| compound | symmetry | case | measured | theory | remark | result |
|---|---|---|---|---|---|---|
| V4GaGe | P4/mmm | +2% biaxial strain in the (001) plane | - | mBEEF | - | volume 13.8 Å³/atom |
| RbLaO2 | #194 | - | RbLaO2 (R-3m): volume 19.82 Å³/atom (diffraction) | r2SCAN+D4 | - | volume 19.6 Å³/atom |
| BiGaO2S | P4mm | - | - | HSE06+BSE | - | refractive index at 589 nm with excitons 2.777 |
| stannite Cu2HgGeTe4 | - | - | - | DFT-LDA | - | calculated band gap 0.00 eV |
| Sc2NbB6 | P6/mmm | - | - | TM | - | volume 9.5 Å³/atom |
| iron diantimonide | #140 | - | FeSb2 (Pnnm): volume 20.32 Å³/atom (diffraction) | DFT-LDA | - | volume 19.2 Å³/atom |
| rock-salt GaN | Fm-3m | +2% uniaxial strain along [001] | unstrained GaN (P63mc): volume 11.52 Å³/atom (diffraction) | DFT (PBEsol) | - | volume 9.5 Å³/atom |
| Ti3Rh | Pm-3m | - | - | TASK | - | density of states within about 0.2 eV of the Fermi level 1.328 states/eV per atom; mean Fermi velocity 2.782 10⁵ m/s |
| MgSc2HfO6 | #146 | - | - | r2SCAN meta-GGA | - | energy of formation -3.62 eV/atom |
| V3Ni2 | I4/mmm | - | - | BLYP | - | volume 12.7 Å³/atom |
| Hg2Mg3S5 | R3m | - | - | DFT (PBEsol) | - | volume 23.6 Å³/atom |
| Cu3AsSe3S | #160 | under 2 GPa | - | DFT (PBEsol) | - | density of states within about 0.2 eV of the Fermi level 0.371 states/eV per atom |
| Au3Li | #123 | - | - | vdW-DF-cx | - | energy of formation -0.24 eV/atom |
| Sc2Au2ZnCu | I4/mmm | - | - | PET-MAD-S 1.6 (machine-learned potential) | - | shear modulus (Hill average) 39.64 GPa; Young's modulus (Hill average) 105.6 GPa; elastic constant C11 188.4 GPa; elastic constant C12 40.39 GPa; elastic constant C13 75.39 GPa; elastic constant C33 191.9 GPa |
| MgRh3B | #194 | - | - | DFT (PBEsol) | - | volume 13.1 Å³/atom |
| Zn2SeTe | #25 | - | - | r2SCAN meta-GGA | - | lowest optical phonon at the zone centre (negative if imaginary) 40.94 cm⁻¹; mean lattice thermal conductivity at 300 K 9.884 W/(m K); mean lattice thermal conductivity at 300 K with a single isotope of each element 10.25 W/(m K) |
| Ga4Se3S5 | #1 | - | - | PET-OMAD-S (machine-learned potential) | - | transverse speed of sound in a polycrystal 2.065 km/s; elastic Debye temperature 241.1 K |
| cubic silicon hexaboride | - | - | - | DFT (PBEsol) | - | lowest optical phonon at the zone centre (negative if imaginary) -238.4 cm⁻¹ |
| WMoPt2 | #65 | - | - | r2SCAN meta-GGA | - | volume 15.2 Å³/atom |
| MgIr2Ga | #123 | - | - | r2SCAN meta-GGA | - | density of states within about 0.2 eV of the Fermi level 0.244 states/eV per atom; shear modulus (Hill average) 108.3 GPa; Young's modulus (Hill average) 276.7 GPa; elastic constant C11 359.3 GPa; elastic constant C12 118.3 GPa; elastic constant C13 147.1 GPa |
| MgPdZn2 | #139 | - | - | HSE06 hybrid DFT | - | volume 15.1 Å³/atom |
| WCo2 | #227 | - | - | r2SCAN meta-GGA | - | volume 12.3 Å³/atom |
| kesterite-type copper zinc tin sulfide | - | uniaxial strain ε = -1.5% along [001] | - | DFT (PBEsol) | - | lowest optical phonon at the zone centre (negative if imaginary) 75.76 cm⁻¹ |
| Li2TlAsI6 | #148 | uniaxial strain ε = +2% along [0001] | - | r2SCAN meta-GGA | - | lattice constant a 7.341 Å; lattice constant c 24.78 Å; density 4.542 g/cm³; mean distance to the nearest neighbour 2.966 Å; shortest distance from As to its first shell of neighbours 2.886 Å; longest distance from As to its first shell of neighbours 2.886 Å |
| rock-salt quicklime | - | (111) biaxial strain, ε = -0.8% | unstrained CaO (Fm-3m): electronic permittivity 3.27, refractive index 1.837 (single crystal, at 589 nm, 298 K) | r2SCAN meta-GGA | - | lowest optical phonon at the zone centre (negative if imaginary) 291.6 cm⁻¹; mean electronic relative permittivity 3.529; long-wavelength refractive index (mean over directions) 1.879; birefringence (extraordinary less ordinary index) 0.006 |
| RhGeO4 | Cmmm | +2% uniaxial strain along [010], other dimensions held | - | HSE06 hybrid DFT | - | calculated band gap 0.00 eV |
| Ba2SrSO6 | Fm-3m | - | - | HSE06 hybrid DFT | - | calculated band gap 5.55 eV |
| BaPbNb2O6 | #225 | under 7.5 GPa | - | DFT-LDA | - | volume 12.5 Å³/atom |
| MnNi3S4 | #215 | (110) biaxial strain, ε = -2.25% | - | r2SCAN meta-GGA | - | density of states within about 0.2 eV of the Fermi level 0.540 states/eV per atom; energy relative to the unstrained cell 6.951 meV/atom; mean in-plane stress, positive in tension -2.970 GPa |
| Y2SiMoO8 | #82 | (001) biaxial strain, ε = -1.2% | - | r2SCAN+D3(BJ)-ATM | without LO-TO splitting | top optical phonon 911 cm-1 |
| LaBiO2S | #156 | - | - | LC-ωPBE | - | calculated band gap 8.10 eV |
| NaKInGaF6 | #216 | - | - | DFT (PBEsol) | doubtful: two programs disagree under PBEsol | hole mass (harmonic mean over directions) 1.376 m_e |